First-principles data

[DFT (r2SCAN)] TiMoS3 [P21/m]: volume = 17.0 Å³ per atom
[DFT (r2SCAN)] ordered TbSe₀.₅S₀.₅ [R3̄m]: volume = 22.7 Å³ per atom
[DFT-PBEsol] NiSc₂As [P2₁/m]: volume = 17.2 Å³ per atom
[B3LYP] BeZn₃S₄ [I4̄2m]: volume = 19.1 Å³ per atom
[hybrid DFT (HSE06)] alpha-V₂Zn₂O₇: volume = 13.4 Å³ per atom; vs lab value: V2Zn2O7 (C2/m): volume = 12.71 Å³/atom (diffraction)
[r²SCAN+rVV10] olivine Mg₂SiO₄: volume = 10.2 Å³ per atom; vs lab value: volume = 10.34 Å³/atom (diffraction)
[r²SCAN+rVV10] GaFe₇ [P4/mmm]: volume = 11.7 Å³ per atom
[DFT (r2SCAN)] Al₈Mn₄Sm [I4/mmm]: volume = 15.7 Å³ per atom
[DFT (r2SCAN)] In₃Sr₄Ge [Amm2]: volume = 34.3 Å³ per atom
[hybrid DFT (HSE06)] Cs2KMoCl6 [Fm-3m]: volume = 32.5 Å³ per atom
[HSE06+D3] LiInTe2 [I-42d]: volume = 30.8 Å³ per atom
[DFT (r2SCAN)] Al2(SeO4)3 [R-3]: volume = 13.1 Å³ per atom
[DFT (r2SCAN)] ZnCu₂SiTe₂S₂ [C2]: volume = 22.0 Å³ per atom
[DFT (r2SCAN)] ScTa4C5 [R-3m]: volume = 11.3 Å³ per atom
[r²SCAN+U] spinel Fe₂GeO₄: volume = 10.7 Å³ per atom; vs lab value: volume = 10.63 Å³/atom (diffraction)
[DFT (r2SCAN)] ilmenite NaSbO₃ [R3̄]: volume = 13.0 Å³ per atom; vs lab value: volume = 12.92 Å³/atom (diffraction)
[r²SCAN+rVV10] Sr₄LiB₃N₆ [Im3̄m]: volume = 14.6 Å³ per atom; vs lab value: volume = 14.80 Å³/atom (diffraction)
[DFT (r2SCAN)] BaBS₃ [P2₁/c]: volume = 25.9 Å³ per atom
[DFT (r2SCAN)] Zr₇SiO₁₆ [Imm2], non-spin-polarized: volume = 12.3 Å³ per atom
[DFT (r2SCAN)] NaHgIn [P-6m2]: volume = 24.9 Å³ per atom
[DFT (r2SCAN)] Sc₃S₄ [I4/mmm]: volume = 19.7 Å³ per atom
[r²SCAN+rVV10] HgSbP [C2]: volume = 26.1 Å³ per atom
[DFT (r2SCAN)] Nb2FeCo3 [P63/mmc]: volume = 13.1 Å³ per atom
[r²SCAN+rVV10] ordered Mg₀.₈Zn₀.₂O [C2/m]: volume = 9.3 Å³ per atom
[r²SCAN+rVV10] Ca₄Se₃ [R3̄m]: volume = 28.6 Å³ per atom
[r²SCAN+rVV10] ThSiTe [I4/mmm]: volume = 26.6 Å³ per atom
[DFT (r2SCAN)] Cu₂Y₂Si₃ [Cmcm]: volume = 17.1 Å³ per atom
[DFT (r2SCAN)] NbSi [Pnma]: volume = 15.4 Å³ per atom
[OFR2] Hg₂Yb [P6/mmm]: volume = 23.6 Å³ per atom; vs lab value: Hg2Yb (P-3m1): volume = 24.45 Å³/atom (diffraction)
[r²SCAN+rVV10] Ga₂MgSe₂S₂ [R3̄m]: volume = 22.5 Å³ per atom
[r²SCAN+rVV10] Al₅CuTe₈ [P4̄2m]: volume = 30.1 Å³ per atom
[r²SCAN+rVV10] Mg2GeSiN4 [Pc]: volume = 11.1 Å³ per atom